DFT results

1T-SnSSe, 2D form, number of layers: 1 by LDA (VWN) → calculated lowest direct bandgap 1.242 eV
GaSrSiH (P3m1) by HSE06@PBE → calculated lowest direct bandgap 1.756 eV
rock-salt SrO (1 1 0), t<sub>film</sub> = 5.4 Å by DFT-r2SCAN → calculated lowest direct bandgap 1.488 eV; vs lab value: bulk SrO (NaCl structure, Fm-3m): smallest direct gap 5.79 eV (2 K, at X)
monoclinic NaOH (0 1 0), t<sub>film</sub> = 5.1 Å by DFT-PBEsol → calculated lowest direct bandgap 2.533 eV
KAlF4 (I-4m2), (100) surface, 14.6 Å film by HSE06@PBE → calculated lowest direct bandgap 8.343 eV
InGa3AlP5 (R3m), (11-20) surface, 7.8 Å film by DFT-HSE06 → calculated lowest direct bandgap 2.382 eV
SiO<sub>2</sub>, (0001) thin film, thickness: approx. 7 Å by HSE06@PBE → calculated lowest direct bandgap 5.451 eV
2H-ZnS (11-20), t<sub>film</sub> = 5.8 Å by HSE06@PBE → calculated lowest direct bandgap 3.922 eV; vs lab value: bulk ZnS (2H, P63mc): band gap 3.89 eV
InGaAl3As5 (R3m), (11-20) surface, 8.2 Å film by DFT (LDA) → calculated lowest direct bandgap 1.281 eV
ordered InSe<sub>0.5</sub>S<sub>0.5</sub> (R3m), 2D form, thickness of 2 layers by r2SCAN+rVV10 → calculated lowest direct bandgap 1.590 eV
sinoite (Si<sub>2</sub>N<sub>2</sub>O), (1 1 0) surface, t<sub>film</sub> = 18.8 Å by HSE06@PBE → calculated lowest direct bandgap 5.486 eV
ordered Hf<sub>0.4</sub>Zr<sub>0.2</sub>Ti<sub>0.4</sub>S<sub>2</sub> (C2), 2D form, number of layers: 1 by PBE+D3(BJ) → calculated lowest direct bandgap 0.952 eV
chalcopyrite ZnSnP2 (I-42d), (110) surface, 7.9 Å film by DFT-PBE → calculated lowest direct bandgap 1.183 eV; vs lab value: ZnSnP2 (chalcopyrite, I-42d): band gap 1.45 eV (300 K, direct, undoped)
GaLiS<sub>2</sub> (1 1 0) (I-42d), t<sub>film</sub> = 10.0 Å by MS2 → calculated lowest direct bandgap 3.168 eV; vs lab value: bulk GaLiS2 (Pna21): band gap 4.15 eV
SbPO<sub>4</sub> (P2<sub>1</sub>/m), 2D form, thickness of 2 layers by PBE+D3(BJ) → calculated lowest direct bandgap 4.207 eV
SnPbSeTe (11-20) (R3m), t<sub>film</sub> = 8.7 Å by DFT-PBE → calculated lowest direct bandgap 0.826 eV
LaH<sub>2</sub>F (11-20) (P6/mmm), t<sub>film</sub> = 4.1 Å by DFT-PBEsol → calculated lowest direct bandgap 3.073 eV
ordered MoTe<sub>1.5</sub>S<sub>0.5</sub> (Cm), 2D form, thickness of 2 layers by HSE06@PBE → calculated lowest direct bandgap 1.239 eV
AlSb (1 1 0), t<sub>film</sub> = 13.1 Å by PBE+D3 → calculated lowest direct bandgap 1.254 eV; vs lab value: bulk AlSb (zincblende, F-43m): smallest direct gap 2.22 eV
rock-salt AlN (1 1 0), t<sub>film</sub> = 8.6 Å by DFT-HSE06 → calculated lowest direct bandgap 2.200 eV; vs lab value: AlN (F-43m): smallest direct gap 5.93 eV (film, spectroscopic ellipsometry)
SnSi<sub>2</sub>Ge<sub>3</sub> (1 0 0) (I-4m2), hydrogen-terminated film, 8.1 Å thick by GLLB-SC → calculated lowest direct bandgap 1.395 eV
TaInS<sub>2</sub>Se<sub>2</sub> (Pm), 2D form, number of layers: 1 by HSE06@PBE → calculated lowest direct bandgap 1.100 eV
HfIn<sub>2</sub>MgO<sub>6</sub> (11-20) (P-3m1), t<sub>film</sub> = 7.0 Å by DFT-PBEsol → calculated lowest direct bandgap 1.850 eV
Bi<sub>2</sub>SeTe<sub>2</sub> (R3m) by DFT-HSE06 → calculated lowest direct bandgap 0.716 eV; vs lab value: Bi2SeTe2 (kawazulite, rhombohedral tetradymite-type, R-3m): band gap 0.3 eV (single crystal, 295 K, infrared reflectance with Kramers-Kronig analysis)